When trigonal GaInP2 [P3m1] is calculated with PET-OMat-S (machine-learned potential), the volume is 23.6 Å³/atom. We ran PET-OMAD-S+D3(BJ) (machine-learned potential) on SbSeI [Pnma] (-2.4% biaxial strain in the (100) plane) and found that its volume is 27.3 Å³/atom. Experimentally, unstrained SbSeI (Pnma) has a volume of 31.15 Å³/atom (diffraction). When tetragonal Co3RhFe4 [P4/mmm] (-2.4% equibiaxial strain in (001)) is calculated with DFT-PBEsol, the volume is 11.4 Å³/atom. When HfMoFe2Sb2 [R3m] (+1% biaxial strain in the (0001) plane) is calculated with PET-OMAD-S (machine-learned potential), the volume is 17.4 Å³/atom. We ran PET-OMat-S (machine-learned potential) on cubic NbCrPbBaO6 [F-43m] and found that its volume is 13.4 Å³/atom. When rhombohedral Zr3Hf2N5 [R-3m] (+0.5% [010] uniaxial strain) is calculated with DFT (r2SCAN), the volume is 11.9 Å³/atom. We ran PET-MAD-S 1.6 (machine-learned potential) on monoclinic ZnMg5O6 [C2/m] (-1% equibiaxial strain in (001)) and found that its volume is 9.2 Å³/atom. When tetragonal Cd4STe3 [P-4m2] is calculated with DFT-PBE, the volume is 33.5 Å³/atom. We ran MACE-MPA-0+D3(BJ) (machine-learned potential) on trigonal Al4Se3S [P3m1] and found that its volume is 24.0 Å³/atom. We ran DFT-PBEsol on monoclinic SnSiS4 [C2] and found that its volume is 26.7 Å³/atom. We ran DFT-PBE on hexagonal Ge5Si [P-62m] and found that its volume is 23.3 Å³/atom. When rutile titanium dioxide [P4_2/mnm] (+3.6% equibiaxial strain in (001)) is calculated with Buckingham (force field), the volume is 10.6 Å³/atom. In the lab, unstrained TiO2 (P42/mnm) shows a volume of 10.41 Å³/atom (diffraction). When spinel cobalt rhodite (-1.5% equibiaxial strain in (001)) is calculated with DFT-PBE, the volume is 11.1 Å³/atom. When monoclinic NiPdPtFe [P2/m] (+1.5% [100] uniaxial strain) is calculated with DFT-PBE, the volume is 13.7 Å³/atom. We ran MACE-MPA-0 (machine-learned potential) on trigonal lanthanum scandate [P3m1] and found that its volume is 14.3 Å³/atom. In experiments on LaScO3 (Pnma), the volume is 13.31 Å³/atom (diffraction). When tetragonal FeMnBa2O6 [P4/mmm] (-0.8% [100] uniaxial strain) is calculated with PET-OMat-S (machine-learned potential), the volume is 13.0 Å³/atom. We ran DFT (LDA) on aluminum nitride and found that its volume is 10.3 Å³/atom. As measured, it has a volume of 10.43 Å³/atom (diffraction). We ran PET-OMat-S (machine-learned potential) on hexagonal In2CdGeO6 [P-6m2] (4 GPa) and found that its volume is 13.2 Å³/atom. When rhombohedral ZnMgO2 [R3m] (+1.6% equibiaxial strain in (0001)) is calculated with rigid-ion Morse (force field), the volume is 12.1 Å³/atom. We ran DFT-PBEsol on cubic germanium nitride [I-43d] and found that its volume is 11.3 Å³/atom. When orthorhombic In2Ir [Fddd] (-1.6% equibiaxial strain in (010)) is calculated with DFT-PBE, the volume is 20.2 Å³/atom. We ran MACE-MPA-0 (machine-learned potential) on Bi2InGaO6 [P-6m2] and found that its volume is 14.7 Å³/atom. When orthorhombic Sn2Au3Co3 [Amm2] (-2% [100] uniaxial strain) is calculated with MACE-MPA-0 (machine-learned potential), the volume is 17.2 Å³/atom. When orthorhombic Zn3PBi [Pmmm] (16 GPa) is calculated with PET-OMAD-S (machine-learned potential), the volume is 17.2 Å³/atom.